Lu8Si4O19 (space group P1) | HSE06 | calculated band gap Eg: 2.40 eV
ScPd3 (space group No. 194) | r2SCAN | calculated band gap Eg: 0.00 eV
chalcopyrite MgSiSb2 | HSE06 | calculated band gap Eg: 1.45 eV
CaAuSb (space group No. 216) | HSE06 | calculated band gap Eg: 0.00 eV
In2ZrN2 (space group No. 164) | r2SCAN | calculated band gap Eg: 0.00 eV
Na5AgGe2Se7 (space group No. 15) | HSEsol | calculated band gap Eg: 2.09 eV
K3LiMg4Te4Cl4 (space group P-43m) | HSE06 | calculated band gap Eg: 3.96 eV
Ti5Ta (space group No. 191) | PBEsol | calculated band gap Eg: 0.00 eV
PbCu8Si3Se12 (space group No. 1) | r2SCANh | calculated band gap Eg: 0.36 eV
Pd5AlI2 (space group No. 139) | r2SCAN | calculated band gap Eg: 0.00 eV
ordered Cd0.75Zn0.25Te0.5Se0.5 (space group No. 31) | HSE06 | calculated band gap Eg: 1.50 eV
CsInH4 (space group Pnma) | DD-r2SCANH with spin-orbit coupling | calculated band gap Eg: 7.41 eV
BiZnReO7 (space group No. 147) | HSE06 | calculated band gap Eg: 2.52 eV
Mg4Rh7As6 (space group No. 229) | r2SCAN | calculated band gap Eg: 0.00 eV
Hf2MnIr (space group No. 123) | r2SCAN | calculated band gap Eg: 0.00 eV
Co2Zn (space group I4/mmm) | r2SCAN | calculated band gap Eg: 0.00 eV
TiVO3(PO4) (space group No. 85) | HSE06 | calculated band gap Eg: 1.96 eV
Co4AlGe3 (space group R3) | r2SCAN | calculated band gap Eg: 0.00 eV
Ba2PbSi2O6(SO4) (space group Pnma) | an optimally tuned hybrid with spin-orbit coupling | calculated band gap Eg: 6.33 eV
Ba2DyTaO6 (space group I4/m) | DD-RSH-CAM (remark: 4f levels left out) | calculated band gap Eg: 6.29 eV
anatase (titanium dioxide) | HSE06 | calculated band gap Eg: 3.64 eV [lab value: band gap 3.2 eV (anatase)]
BaYCuSe3 (space group No. 11) | DD-r2SCANH with spin-orbit coupling | calculated band gap Eg: 1.79 eV
Ce3Si6N11 (space group P4bm) | r2SCAN | calculated band gap Eg: 0.66 eV
6H-Ba3InRu2O9 | HSE06 | calculated band gap Eg: 1.56 eV